Simulation summary

## NaNd5Se8 (space group I-4), (211) facet
r2SCAN+rVV10 results
surface formation energy: 0.81 J m-2

## Zn5In2Te8 (space group I-4m2)
HSE results
calculated smallest direct band-gap energy Eg,dir: 1.48 eV

## Pb3Ti2O7 (space group I4/mmm)
G0W0@r2SCAN results
calculated QP gap at the G0W0 level: 2.83 eV

## BiIn2S4 (space group P4/nnc)
r²SCAN results
K0: 19 GPa

## AlGeTe3 (space group P-31m)
r2SCAN+rVV10 results
crystallographic density Dx: 5.37 g/cm3
energy relative to competing phases: -2 meV atom⁻¹
cohesive energy: 3.36 eV per atom

## Ni3Ge2 (space group R-3m)
r²SCAN results
K0: 163 GPa

## Ba4HfO6 (space group R-3c), iron interstitial (Fe_i)
r²SCAN results
single-atom iron binding energy in the host: -2.95 eV
relaxation volume of one Fe interstitial: 26.6 Å³
Fe-induced change in net cell magnetic moment (one atom added): 2 μ_B

## Mg8CdIr7F48 (space group R-3)
r²SCAN results
enthalpy of formation: -2.48 eV per atom

## luzonite-type InGa3N4
r2SCANh results
calculated smallest direct band-gap energy Eg,dir: 2.07 eV
crystallographic density Dx: 6.44 g/cm3
energy relative to competing phases: 57 meV atom⁻¹
measured: InGa3N4 (alloy, P63mc): band gap = 2.55 eV (film, 105 nm, 295 K, optical transmission)

## LiTl3O2 (space group C2/m)
r²SCAN results
volume per atom: 22.4 Å^3/atom

## Ca6Co6IBr2 (space group P-6m2)
r²SCAN results
crystallographic density Dx: 4.27 g/cm3
energy relative to competing phases: 36 meV atom⁻¹
cohesive energy: 3.60 eV per atom
DOS(EF): 0.29 per eV per atom

## Ti8Sb (space group R-3)
r²SCAN results
crystallographic density Dx: 5.18 g/cm3
energy relative to competing phases: 33 meV atom⁻¹
cohesive energy: 4.61 eV per atom
DOS(EF): 0.55 per eV per atom

## Nb4CoSi (space group P4/mcc)
GGA-PBEsol results
calculated bandgap: 0.00 eV
measured: band gap = 0 eV (a metal, no gap)

## CuMgO2 (space group Cmme)
r2SCAN+rVV10 results
volume per atom: 9.3 Å^3/atom

## HfNiAu (space group I4mm), (110) surface, no spin
r²SCAN results
surface formation energy: 1.63 J m-2

## Sc3Se4 (space group Cmmm)
r2SCAN+rVV10 results
volume per atom: 22.4 Å^3/atom

## CaPt2In3 (space group C2/m)
r²SCAN results
volume per atom: 22.4 Å^3/atom

## NaTi2O4 (space group Pnma), (100) surface
r²SCAN results
work function φ: 2.07 eV

## TiV3C (space group Pnma), nitrogen interstitial (N_i)
r²SCAN results
single-atom nitrogen binding energy in the host: 3.57 eV
relaxation volume of one N interstitial: 3.1 Å³
N-induced change in net cell magnetic moment (one atom added): 0.00 μ_B

## BiScO3 (space group R3c), (01-12) facet
r²SCAN results
surface formation energy: 0.75 J m-2

## Sr2ScGaO5 (space group Ima2)
HSE results
electron Fermi-surface complexity factor calculated with the HSE06 hybrid functional: 1
effective mass m* of electrons along the axis of smallest mass from the HSE06 hybrid functional: 0.40 m0
HSE06 electron effective mass along the heaviest direction: 0.54 m0
HSE06 minimum direct CB1–CB2 splitting near the CBM: 1.09 eV
assured electron complexity factor (HSE06): 1
assured conduction-band density of states effective mass at the HSE06 level: 0.46 m0

## InSbSe (space group P21/m)
r2SCAN+rVV10 results
shear modulus μ: 12 GPa
Young's modulus E: 29 GPa

## Ge5Te6 (space group P-31c), carriers: holes
HSE06 with spin-orbit coupling where it matters, at 300 K results
m*_DOS,h (HSE06): 0.93 m0

## NaCaVO4 (space group Cmcm)
r²SCAN results
volume per atom: 13.8 Å^3/atom
measured: volume = 13.80 Å³/atom (diffraction)